First-principles data

Q: What does r2SCAN meta-GGA give for a substitutional S impurity at the As site (site 1 of 2) in rhombohedral Al4 As2 In1 Sb3 [R3m] (7.14% S substitution)?
A: The cell parameter a is 4.290 Å, the c-axis lattice parameter is 52.40 Å, the average nearest-neighbor distance at the 4-coordinate dopant site is 2.568 Å and the relative change in mean atomic volume is 0.148 %.

Q: What does DFT (PBEsol) give for a substitutional Sr impurity at the Eu site in rhombohedral B1 Eu1 Rh3 [R3̄m] (substituted fraction x = 1/7)?
A: The cell parameter a is 5.918 Å, the c-axis lattice parameter is 7.250 Å, the average nearest-neighbor distance at the 12-coordinate dopant site is 3.005 Å and the relative change in mean atomic volume is 0.393 %.

Q: What does r2SCAN meta-GGA give for monoclinic Co1 In1 Ti2 [C2/m]?
A: The cell parameter a is 12.54 Å, the unit-cell edge length b is 3.094 Å, the c-axis lattice parameter is 6.933 Å, the theoretical density is 6.702 g cm⁻³, the average nearest-neighbor distance is 2.450 Å and the cell angle beta (conventional cell) is 96.84 degrees.

Task: estimate the r2SCAN meta-GGA result for Re substituting for In in zinc-blende InAs [F-43m] (1 in 16).
Answer: cell parameter a 6.081 Å, average nearest-neighbor distance at the 4-coordinate dopant site 2.405 Å and relative change in mean atomic volume -1.332 %

Q: What does r2SCAN meta-GGA give for Pd substituting for Pt (site 2 of 3) in MoPt5Cu4 [P4/mmm] (10% Pd)?
A: The cell parameter a is 2.765 Å, the c-axis lattice parameter is 18.02 Å, the average nearest-neighbor distance at the 12-coordinate dopant site is 2.724 Å and the relative change in mean atomic volume is -0.125 %.

Q: What does DFT (PBEsol) give for a substitutional Si impurity at the Ge site in tetragonal Al2 Ba1 Ge2 [I4/mmm] (substituted fraction x = 1/10)?
A: The cell parameter a is 4.267 Å, the c-axis lattice parameter is 12.40 Å, the average nearest-neighbor distance at the 4-coordinate dopant site is 2.553 Å and the relative change in mean atomic volume is -0.571 %.

Task: estimate the DFT (PBEsol) result for ZrTiZnSi [F222] (remark: doubtful: the k-mesh, or the interpolation on it, may be too coarse).
Answer: cell parameter a 5.738 Å and unit-cell edge length b 5.745 Å

Q: What does r2SCAN meta-GGA give for tetragonal ordered Sr₂Sb₀.₅As₀.₅ [P4/mmm]?
A: The cell parameter a is 5.385 Å and the c-axis lattice parameter is 7.662 Å.

Q: What does r2SCAN+rVV10 give for a substitutional Fe impurity at the Sb site in rhombohedral Sb2 Se2 Te1 [R3̄m] (substituted fraction x = 1/14)?
A: The cell parameter a is 4.097 Å, the c-axis lattice parameter is 29.38 Å, the average nearest-neighbor distance at the 6-coordinate dopant site is 2.734 Å and the relative change in mean atomic volume is -1.394 %.

Q: What does r2SCAN meta-GGA give for a substitutional W impurity at the Ta site in tetragonal Al5 Ni2 Ta1 [I4/mmm] (substituted fraction x = 1/5)?
A: The cell parameter a is 3.935 Å, the c-axis lattice parameter is 14.12 Å, the average nearest-neighbor distance at the 12-coordinate dopant site is 2.815 Å and the relative change in mean atomic volume is -0.501 %.

Q: What does r2SCAN meta-GGA give for BaSO4 [Pnma]?
A: The cell parameter a is 8.905 Å, the unit-cell edge length b is 5.455 Å and the c-axis lattice parameter is 7.176 Å.
Experiment gives it a = 8.884, b = 5.456, c = 7.157 Å (diffraction, on the paper's own axes).

Task: estimate the r2SCAN meta-GGA result for a substitutional Fe impurity at the Au site in orthorhombic Al1 Au1 [Pnma] (6.25% Fe substitution).
Answer: cell parameter a 6.184 Å, unit-cell edge length b 3.480 Å, c-axis lattice parameter 6.316 Å, average nearest-neighbor distance at the 10-coordinate dopant site 2.736 Å and relative change in mean atomic volume -1.485 %

Q: What does r2SCAN meta-GGA give for hexagonal Ge1 Os1 Sc1 [P6̄2m]?
A: The cell parameter a is 6.969 Å and the c-axis lattice parameter is 3.437 Å.
Experiment gives Ge1 Os1 Sc1 (P-62m) a = 6.928 Å.

Q: What does DFT (PBEsol) give for orthorhombic Mg1 Te1 [Imm2] (+0.5% biaxial strain in the (110) plane)?
A: The cell parameter a is 4.533 Å, the unit-cell edge length b is 4.577 Å and the c-axis lattice parameter is 6.473 Å.

Task: estimate the r2SCAN meta-GGA result for Ga8As7Sb [Pm].
Answer: cell parameter a 9.646 Å, unit-cell edge length b 4.039 Å and c-axis lattice parameter 9.648 Å

Task: estimate the r2SCAN+D3(BJ) result for 2H ε-GaSe.
Answer: cell parameter a 3.754 Å and c-axis lattice parameter 16.07 Å
Experiment gives it a = 3.75, c = 15.9 Å (ε).

Q: What does r2SCAN meta-GGA give for a substitutional P impurity at the N site (site 2 of 3) in monoclinic C1 N3 Ti6 V2 [Cm] (11.1% P substitution)?
A: The cell parameter a is 9.783 Å, the unit-cell edge length b is 4.086 Å, the c-axis lattice parameter is 8.493 Å, the average nearest-neighbor distance at the 6-coordinate dopant site is 2.246 Å and the relative change in mean atomic volume is 3.472 %.

Q: What does r2SCAN meta-GGA give for tetragonal S1 Sb1 Sc1 [P4/nmm]?
A: The cell parameter a is 3.993 Å, the c-axis lattice parameter is 8.208 Å, the theoretical density is 5.045 g cm⁻³, the average nearest-neighbor distance is 2.641 Å and the mean S–neighbor distance (5 nearest neighbors) is 2.810 Å.

Q: What does r2SCAN meta-GGA give for a substitutional Ni impurity at the Ti site in B2 TiRu [Pm3̄m] (substituted fraction x = 1/16)?
A: The cell parameter a is 3.058 Å, the average nearest-neighbor distance at the 8-coordinate dopant site is 2.674 Å and the relative change in mean atomic volume is -0.869 %.

Q: What does r2SCAN meta-GGA give for Cs3Cl2Br [P-3m1]?
A: The cell parameter a is 5.023 Å, the c-axis lattice parameter is 12.31 Å, the theoretical density is 3.392 g cm⁻³, the average nearest-neighbor distance is 3.534 Å and the shortest nearest-neighbor distance is 3.514 Å.

Q: What does r2SCAN meta-GGA give for monoclinic Cu1 Li5 O4 [C2/m]?
A: The cell parameter a is 4.612 Å, the unit-cell edge length b is 9.124 Å and the c-axis lattice parameter is 4.604 Å.

Q: What does r2SCAN meta-GGA give for a substitutional Bi impurity at the In site in rhombohedral In1 S1 Sc3 [R3̄m] (substituted fraction x = 1/7)?
A: The cell parameter a is 6.820 Å, the c-axis lattice parameter is 8.292 Å, the average nearest-neighbor distance at the 12-coordinate dopant site is 3.513 Å and the relative change in mean atomic volume is 0.387 %.

Q: What does rVV10 give for monoclinic As1 F1 O1 [P2₁]?
A: The cell parameter a is 4.000 Å, the unit-cell edge length b is 4.503 Å and the c-axis lattice parameter is 5.541 Å.

Q: What does r2SCAN meta-GGA give for rhombohedral Au1 Co1 In2 Sb2 [R3̄m]?
A: The cell parameter a is 4.467 Å, the c-axis lattice parameter is 23.29 Å, the theoretical density is 9.027 g cm⁻³, the average nearest-neighbor distance is 2.643 Å and the shortest nearest-neighbor distance is 2.521 Å.